When zirconium silicon sulfide (ZrSiS) (P4/nmm) is calculated with r2SCAN-L (remark: the same as without the splitting, since it is a metal in r²SCAN-L), the highest Γ phonon frequency (with NAC) is 343 cm^-1.

In experiments on Sb2S3 (Pnma), the electronic permittivity is 7.2 (orthorhombic, in the basal plane). When stibnite Sb2S3 (Pnma) is calculated with GGA-PBE, the electronic contribution to the dielectric constant is 11.0.

When Co2TiSn (Fm-3m) is measured, the saturation moment per atom is 0.482 μB (L2_1). We ran rev-vdW-DF2 on Heusler Co2TiSn (Fm-3m) and found that its net magnetic moment μ is 0.5 μ_B/atom.

When alpha-lithium zinc phosphate is calculated with r2SCAN+D4, the low-frequency dielectric constant is 6.

Measurements on BPO4 (I-4) find an electronic permittivity of 2.7 (tetragonal I-4, single crystal, in the basal plane, 300 K, FTIR reflectivity). When cristobalite-like boron phosphate (on the r2SCAN+D4 structure) is calculated with r²SCAN, the electronic contribution to the dielectric constant is 2.55.

Measurements on MgSiP2 (I-42d) find a volume of 20.65 Å³/atom (diffraction). When chalcopyrite MgSiP2 (I-42d) is calculated with BLYP, the mean atomic volume is 22 Å³ per atom.

When CrB2 (P6/mmm) is measured, the formation enthalpy is -31 kcal/mol (C32, hexagonal). We ran revTPSS on AlB2-type chromium diboride and found that its formation enthalpy is -0.4 eV/atom.

In the lab, Cs5P5Se12 (P-4) shows an optical gap of 2.17 eV (approximate, absorption edge). When Cs5P5Se12 (P-4) is calculated with HSEsol, the theoretical energy gap is 2.2 eV.

When Cs2AgSbCl6 (Fm-3m) is measured, a = 10.664 Å (213 K, diffraction). We ran PBE0 on cesium silver antimony chloride double perovskite (Fm-3m) and found that its unit-cell edge length a is 10.792 Å.

In the lab, MnSiO3 (P21/c) shows a volume of 11.39 Å³/atom (diffraction). When manganese metasilicate clinopyroxene is calculated with r²SCAN, the mean atomic volume is 12 Å³ per atom.

Experiment gives BaY2ZnO5 (Pnma) a static permittivity of 15.4 (ceramic, at 10 GHz). We ran HSE06 on BaY2ZnO5 (Pnma) and found that its low-frequency dielectric constant is 20.

In experiments on AgSbO3 (Fd-3m), a = 10.32 Å (pyrochlore type, X-ray powder diffraction). We ran AM05 on silver antimonate (AgSbO3) (Fd-3m) and found that its unit-cell edge length a is 10.312 Å.

Experiment gives LiGaTe2 (I-42d) a = 6.338, c = 11.701 Å (chalcopyrite, 300 K, powder XRD). We ran HSE06+D3 on chalcopyrite lithium gallium telluride and found that its unit-cell edge length a is 6.184 Å and its c-axis lattice parameter is 11.669 Å.

When Li2TiGeO5 (P4/nmm) is calculated with PBE0, the formation enthalpy is -2.4 eV/atom.

When barium magnesium tantalate (Ba3MgTa2O9) (P-3m1) is calculated with PBE0 (remark: of the electrons alone, at long wavelengths), the refractive index (RI) is 2.01 and the linear birefringence is 0.0210.

In the lab, ZnSe (F-43m) shows a bulk modulus of 62.4 GPa (zincblende). When zinc-blende ZnSe (F-43m) is calculated with r2SCAN+rVV10, the bulk modulus is 68 GPa.

Measurements on BaTiO3 (P4mm) find a formation enthalpy of -1659.8 kJ/mol, or -3.4405 eV/atom (298 K). We ran revTPSS on cubic BaTiO3 (Pm-3m) and found that its formation enthalpy is -3.2 eV/atom.

We ran BEEF-vdW on α-calcium tetraborate and found that its mean atomic volume is 10 Å³ per atom.

We ran optB88-vdW on hydroxyl topaz (Al2SiO4(OH)2) (Pnma) and found that its elastic stiffness coefficient c33 is 269 GPa, its elastic stiffness coefficient c44 is 108 GPa and its elastic stiffness coefficient c66 is 95.9 GPa.

When Ta4AlC3 MAX phase is calculated with B3LYP, the formation enthalpy is -0.6 eV/atom.

In the lab, Ca2Ge (P63mc) shows a volume of 31.39 Å³/atom (diffraction). We ran vdW-DF2 on dicalcium germanide (Ca2Ge) (Pnma) and found that its mean atomic volume is 29 Å³ per atom.

As measured, CsBa2SnS4Cl (α, monoclinic) has a band gap of 2.6 eV. We ran HSE06, corrected for spin-orbit coupling on CsBa2SnS4Cl (P2_1/c) and found that its theoretical energy gap is 3.7 eV.

Experiment gives NaCaB5O6(OH)6·5H2O (P-1) a volume of 8.61 Å³/atom (diffraction). We ran vdW-DF3-opt2 on ulexite (NaCaB5O6(OH)6·5H2O) and found that its mean atomic volume is 8 Å³ per atom.

As measured, TlCl (Pm-3m) has a = 3.834 Å (CsCl type, 298 K). When thallium chloride (TlCl) (Pm-3m) is calculated with rVV10, the unit-cell edge length a is 3.842 Å.